We ran DFT (PBE) on tetragonal Sc4InN5 (#139) and found that its shear modulus (Hill average) is 133.8 GPa, its Young's modulus (Hill average) is 324.8 GPa, its elastic constant C11 is 390.1 GPa, its elastic constant C12 is 73.51 GPa and its elastic constant C13 is 112.2 GPa.

When rhombohedral Ti2N (dititanium nitride) (#166) is calculated with PET-MAD-S 1.6 (machine-learned potential), the shear modulus (Hill average) is 66.49 GPa, the Young's modulus (Hill average) is 176.1 GPa, the elastic constant C11 is 330.3 GPa, the elastic constant C12 is 92.78 GPa, the elastic constant C13 is 80.15 GPa and the elastic constant C33 is 334.4 GPa.

When monoclinic Li2Al2Se3S (#6) is calculated with MACE-MPA-0 (machine-learned potential), the shear modulus (Hill average) is 16.22 GPa, the Young's modulus (Hill average) is 41.99 GPa, the highest zone-centre vibration of the computed cell is 525.5 cm⁻¹ and the energy of mixing from LiAlS2 and LiAlSe2 in the R3m structure is -13.81 meV/atom.

When cubic Al3InN4 (#215) is calculated with r2SCAN meta-GGA, the shear modulus (Hill average) is 104.9 GPa, the Young's modulus (Hill average) is 265.8 GPa, the energy of mixing from AlN and InN in the F-43m structure is 59.32 meV/atom, the Poisson's ratio (Hill average) is 0.267, the Vickers hardness (empirical estimate) is 15.84 GPa and the longitudinal speed of sound in a polycrystal is 8.550 km/s.

When orthorhombic Al2B2Sb3P (#42) is calculated with MACE-MPA-0 (machine-learned potential), the shear modulus (Hill average) is 26.42 GPa, the Young's modulus (Hill average) is 71.17 GPa, the highest zone-centre vibration of the computed cell is 449.6 cm⁻¹, the energy of mixing from AlBSb2 and AlBP2 in the P-4m2 structure is 5.800 meV/atom, the Poisson's ratio (Hill average) is 0.347 and the Vickers hardness (empirical estimate) is 3.989 GPa.

We ran DFT (PBE) on zinc-blende InP (F-43m) and found that its shear modulus (Hill average) is 31.93 GPa, its Young's modulus (Hill average) is 81.56 GPa, its elastic constant C11 is 88.98 GPa, its elastic constant C12 is 47.03 GPa, its elastic constant C44 is 42.32 GPa and its Poisson's ratio (Hill average) is 0.277. As measured, InP (F-43m) has a shear modulus of 34 GPa, a Young's modulus of 93.8 GPa (zincblende, isotropic polycrystal average), a C11 of 102.2 GPa (zinc-blende, single crystal, 298 K, average of three measurements, ultrasound velocity), a C12 of 57.3 GPa (zinc blende, 300 K), a C44 of 44.2 GPa (zinc-blende, single crystal, 298 K, average of three measurements, ultrasound velocity) and a Poisson's ratio of 0.292 (isotropic average of measured elastic constants).

We ran PET-OMat-S+D3(BJ) (machine-learned potential) on triclinic Mg3ZnSe3Te (#1) and found that its shear modulus (Hill average) is 15.35 GPa, its Young's modulus (Hill average) is 41.56 GPa, its highest zone-centre vibration of the computed cell is 318.5 cm⁻¹, its energy of mixing from Zn4Se3Te and Mg4Se3Te in the Cm structure is -0.758 meV/atom, its Poisson's ratio (Hill average) is 0.354 and its longitudinal speed of sound in a polycrystal is 4.163 km/s.

We ran DFT (PBE) on CuAg3O2 (R-3m) and found that its shear modulus (Hill average) is 2.95 GPa, its Young's modulus (Hill average) is 8.73 GPa, its highest zone-centre vibration of the computed cell is 617.2 cm⁻¹, its energy of mixing from Cu2O and Ag2O in the Pn-3m structure is -17.71 meV/atom and its Poisson's ratio (Hill average) is 0.480.

When monoclinic Sc2Ge4TaNbO16 (#5) is calculated with SevenNet-l3i5+D3(BJ) (machine-learned potential), the shear modulus (Hill average) is 73.03 GPa, the Young's modulus (Hill average) is 196.4 GPa, the highest zone-centre vibration of the computed cell is 786.8 cm⁻¹, the energy of mixing from ScGe2NbO8 and ScGe2TaO8 in the I-4 structure is -0.145 meV/atom, the Poisson's ratio (Hill average) is 0.344 and the longitudinal speed of sound in a polycrystal is 7.054 km/s.

We ran PET-MAD-S 1.6+D3(BJ) (machine-learned potential) on monoclinic In4AlGaAs6 (#8) and found that its shear modulus (Hill average) is 29.76 GPa, its Young's modulus (Hill average) is 76.71 GPa, its highest zone-centre vibration of the computed cell is 345.7 cm⁻¹, its energy of mixing from In2GaAs3 and In2AlAs3 in the Cm structure is 0.386 meV/atom, its Poisson's ratio (Hill average) is 0.289 and its Vickers hardness (empirical estimate) is 4.494 GPa.

We ran PET-OMat-S (machine-learned potential) on tetragonal Li2MnCoAs2 (#115) and found that its shear modulus (Hill average) is 34.19 GPa, its Young's modulus (Hill average) is 86.40 GPa, its elastic constant C11 is 120.7 GPa, its elastic constant C12 is 44.04 GPa, its elastic constant C13 is 32.29 GPa and its elastic constant C33 is 95.32 GPa.

We ran Stillinger-Weber (force field) on monoclinic Zn3HgCd4Te8 (#5) and found that its shear modulus (Hill average) is 19.51 GPa, its Young's modulus (Hill average) is 51.34 GPa, its highest zone-centre vibration of the computed cell is 260.3 cm⁻¹, its energy of mixing from ZnCdTe2 and HgCdTe2 in the I-42d structure is 2.366 meV/atom, its Poisson's ratio (Hill average) is 0.316 and its longitudinal speed of sound in a polycrystal is 3.446 km/s.

When Ga4Al3InSb8 (P3m1) is calculated with MACE-MPA-0 (machine-learned potential), the shear modulus (Hill average) is 24.58 GPa, the Young's modulus (Hill average) is 63.24 GPa, the elastic constant C11 is 83.38 GPa, the elastic constant C12 is 37.21 GPa, the elastic constant C13 is 26.68 GPa and the elastic constant C33 is 96.25 GPa.

We ran MACE-MPA-0 (machine-learned potential) on FeCo2Ni5 (Pm) and found that its shear modulus (Hill average) is 98.22 GPa and its Young's modulus (Hill average) is 253.5 GPa.

When Hf3N4 (I-43d) is calculated with r2SCAN meta-GGA, the shear modulus (Hill average) is 31.96 GPa, the Young's modulus (Hill average) is 89.46 GPa, the elastic constant C11 is 168.0 GPa, the elastic constant C12 is 139.2 GPa, the elastic constant C44 is 54.07 GPa and the Poisson's ratio (Hill average) is 0.400.

We ran DFT (PBEsol) on tetragonal Sn3PbSe2S2 (#123) and found that its shear modulus (Hill average) is 30.99 GPa, its Young's modulus (Hill average) is 79.20 GPa, its Poisson's ratio (Hill average) is 0.278, its longitudinal speed of sound in a polycrystal is 3.971 km/s, its transverse speed of sound in a polycrystal is 2.203 km/s and its elastic Debye temperature is 248.1 K.

When zinc-blende GaP (F-43m) is calculated with DFT-LDA, the shear modulus (Hill average) is 56.40 GPa, the Young's modulus (Hill average) is 140.0 GPa, the elastic constant C11 is 143.0 GPa, the elastic constant C12 is 63.55 GPa, the elastic constant C44 is 71.33 GPa and the Poisson's ratio (Hill average) is 0.241. In the lab, it shows a shear modulus of 56.5 GPa, a Young's modulus of 140 GPa, a C11 of 141.2 GPa (single crystal, 300 K), a C12 of 62.03 GPa, a C44 of 70.5 GPa (single crystal, 298 K) and a Poisson's ratio of 0.31 (single crystal).

When monoclinic Cd2Sn2As3P (#5) is calculated with PET-OMAD-S (machine-learned potential), the shear modulus (Hill average) is 25.49 GPa, the Young's modulus (Hill average) is 66.22 GPa, the highest zone-centre vibration of the computed cell is 316.1 cm⁻¹, the energy of mixing from CdSnP2 and CdSnAs2 in the I-42d structure is 1.267 meV/atom, the Poisson's ratio (Hill average) is 0.299 and the longitudinal speed of sound in a polycrystal is 4.027 km/s.

We ran SevenNet-0 (machine-learned potential) on rhombohedral Sr2Ir3O8 (#166) and found that its shear modulus (Hill average) is 29.19 GPa, its Young's modulus (Hill average) is 80.44 GPa, its elastic constant C11 is 190.4 GPa, its elastic constant C12 is 121.6 GPa, its elastic constant C13 is 75.39 GPa and its elastic constant C33 is 119.2 GPa.

We ran PET-MAD-S 1.6 (machine-learned potential) on tetragonal In5AsSb4 (#119) and found that its shear modulus (Hill average) is 22.21 GPa, its Young's modulus (Hill average) is 57.36 GPa, its elastic constant C11 is 80.83 GPa, its elastic constant C12 is 20.52 GPa, its elastic constant C13 is 36.35 GPa and its elastic constant C33 is 64.49 GPa.

We ran PET-OMat-S (machine-learned potential) on AlGaAsSb (Pm) and found that its shear modulus (Hill average) is 32.03 GPa, its Young's modulus (Hill average) is 80.04 GPa, its highest zone-centre vibration of the computed cell is 347.4 cm⁻¹, its Poisson's ratio (Hill average) is 0.250, its Vickers hardness (empirical estimate) is 4.836 GPa and its longitudinal speed of sound in a polycrystal is 4.602 km/s.

We ran MACE-MPA-0 (machine-learned potential) on monoclinic NiZnS4 (#14) and found that its shear modulus (Hill average) is 38.64 GPa, its Young's modulus (Hill average) is 99.45 GPa, its Poisson's ratio (Hill average) is 0.287, its longitudinal speed of sound in a polycrystal is 5.515 km/s, its transverse speed of sound in a polycrystal is 3.014 km/s and its elastic Debye temperature is 393.7 K.

When Mo6MnFeAl4 (I4mm) is calculated with PET-OMat-S (machine-learned potential), the shear modulus (Hill average) is 77.07 GPa, the Young's modulus (Hill average) is 201.7 GPa, the highest zone-centre vibration of the computed cell is 337.4 cm⁻¹, the energy of mixing from Mo3MnAl2 and Mo3FeAl2 in the P4mm structure is 0.816 meV/atom, the Poisson's ratio (Hill average) is 0.308 and the longitudinal speed of sound in a polycrystal is 6.096 km/s.

When orthorhombic Pt3CoSi4 (#36) is calculated with PET-OMat-S (machine-learned potential), the shear modulus (Hill average) is 75.57 GPa, the Young's modulus (Hill average) is 198.6 GPa and the highest zone-centre vibration of the computed cell is 434.6 cm⁻¹.